Q: What does r²SCAN give for Ca2TiO3 (P6_3/mmc, no. 194)?
A: The formation energy per atom is -2.93 eV atom⁻¹.

Q: What does HSE give for V2O5·3H2O (P1, no. 1)?
A: The computed direct gap Eg^dir is 3.42 eV.

Task: estimate the r2SCAN+rVV10 result for Be2SnGeAs4 (P222_1, no. 17).
Answer: modulus of rigidity (G) 51 GPa and Young's modulus E 125 GPa

Task: estimate the r2SCAN+rVV10 result for ordered AlSb0.75As0.25 (P-43m, no. 215).
Answer: mass per unit volume 4.14 g/cc, formation energy ΔEcp relative to the most competing phases 25 meV/atom and E_coh 3.61 eV atom⁻¹

Task: estimate the HSE result for Ni3TeO6 (R3, no. 146) (remark: the magnetic order is undecided).
Answer: largest local moment 1.71 Bohr magnetons, magnetization 0.00 T and FM stabilisation energy against the most favourable competing order -8 meV per magnetic atom
Experiment gives it an ordered moment of 2.03 μB (for Ni, neutron powder diffraction).

Task: estimate the r²SCAN result for VFe3Co4 (R-3m).
Answer: cell volume per atom 11.6 Å3/atom

Task: estimate the HSE result for Be4PoTe3 (Pmn2_1, no. 31).
Answer: computed energy gap 2.65 eV

Task: estimate the the study of a defect (r2SCAN+rVV10, against HSE06's band edges) result for H in an interstitial position in Se4S (P3_221, no. 154).
Answer: ΔEf of the defect at midgap under optimal growth conditions for its formation 1.63 eV

Q: What does r²SCAN give for Ca3AlAs3 (Pnma)?
A: The net magnetic moment μ is 0.00 μB per atom.

Q: What does HSE give for Rb4NiPtAs4 (C2/m, no. 12)?
A: The computed direct gap Eg^dir is 1.43 eV, the computed energy gap including spin-orbit interaction is 1.38 eV, the mass per unit volume is 4.89 g/cc and the formation energy ΔEcp relative to the most competing phases is 2 meV/atom.

Task: estimate the r²SCAN result for Re3C2 (P-6m2, no. 187).
Answer: net magnetic moment μ 0.00 μB per atom

Task: estimate the r2SCAN+rVV10 result for TlCrReO8 (P-3, no. 147).
Answer: mass per unit volume 5.38 g/cc, formation energy ΔEcp relative to the most competing phases 47 meV/atom and E_coh 4.83 eV atom⁻¹

Q: What does r²SCAN give for K2Sc12Ge3PS11 (P1, no. 1)?
A: The modulus of rigidity (G) is 39 GPa and the Young's modulus E is 95 GPa.

Q: What does r2SCAN+rVV10 give for NaIn5Se8 (F-43m, no. 216)?
A: The mass per unit volume is 5.45 g/cc, the formation energy ΔEcp relative to the most competing phases is 28 meV/atom and the E_coh is 3.31 eV atom⁻¹.

Q: What does r²SCAN give for a (001) slab of Sc5O4N2 (Cmcm, no. 63)?
A: The surface energy γ is 1.07 J/m^2.

Task: estimate the r²SCAN result for Ho2ScRu2Si3 (Amm2, no. 38).
Answer: formation energy per atom -0.62 eV atom⁻¹